First-principles data

Formula; Space group; System; Theory; Remark; Result; expt.
CuSbTe2; Amm2, no. 38; -; LDA; -; "mean density of states in a window of roughly ±0.2 eV centred on EF 0.415 states/eV per atom; Fermi-surface average of vF 7.256 10⁵ m/s"; -
TiRh7; Fm-3m, no. 225; under biaxial strain of -2% in the (110) plane; HSE06; doubtful: the k-mesh, or the interpolation on it, may be too coarse; mean density of states in a window of roughly ±0.2 eV centred on EF 0.789 states/eV per atom; -
Au2HPSe4; P1, no. 1; -; PBEsol+D3(BJ); doubtful: it includes the strain energy of another functional's geometry; E_f 0.2 eV atom⁻¹; -
NiAgSn6; P-3, no. 147; -; PET-OMat-S (machine-learned potential); -; E_f 0.0 eV atom⁻¹; -
LiVIrAl; F-43m, no. 216; -; r2SCAN; -; "crystallographic density Dx 8.744 g cm⁻³; average distance from each atom to its closest neighbor 2.576 Å; lattice parameter along the a axis 5.949 Å; mean distance d_avg of the 8 nearest atoms from the V site 2.576 Å"; -
NiPd5C2; C2; -; HSE03; -; mean density of states in a window of roughly ±0.2 eV centred on EF 0.319 states/eV per atom; -
Cu2GeSSe2; Cmc21; -; AM05; doubtful: the gap is so narrow that the bands may be inverted; directional harmonic mean hole mass ⟨1/mh*⟩⁻¹ 0.820 m₀; -
MgCd3Te4; Amm2; -; HSE06; -; energy difference ΔE with respect to the I-42m ordered configuration -0.004 meV per atom; -
Rh4Ni; R-3m, no. 166; -; HSE06; doubtful; mean atomic volume 13 Å^3/atom; -
CuInSn6; R-3; -2.4% uniaxial strain along [1-100]; BEEF-vdW; doubtful; mean density of states in a window of roughly ±0.2 eV centred on EF 0.414 states/eV per atom; -
LaGeO2Br; I4mm; -; HSE06; -; calculated band-gap energy 3.0 eV; -
Ruddlesden–Popper Sr3Ru2O7; I4/mmm, no. 139; under biaxial strain of -0.8% in the (001) plane; r2SCAN; -; mean atomic volume 13 Å^3/atom; unstrained Sr3Ru2O7 (I4/mmm): volume = 12.96 Å³/atom (diffraction)
ordered HgS0.25Se0.5Te0.25; R3m, no. 160; under biaxial strain of -0.75% in the (10-10) plane; N12; -; mean atomic volume 30 Å^3/atom; -
CaMgZn2Se4; P1, no. 1; -; r2SCAN; -; electron effective mass 0.20 m₀; -
Ti2Al3Ir3; R-3m; -; PET-OMat-S (machine-learned potential); -; "modulus of rigidity (Hill average) 100.5 GPa; polycrystalline Young's modulus (Hill) 251.6 GPa; C11 331.0 GPa; C12 91.28 GPa; C13 89.07 GPa; C33 320.8 GPa"; -
Be8ZrTa3; Fmmm, no. 69; -; PBEsol; -; E_f -0.2 eV atom⁻¹; -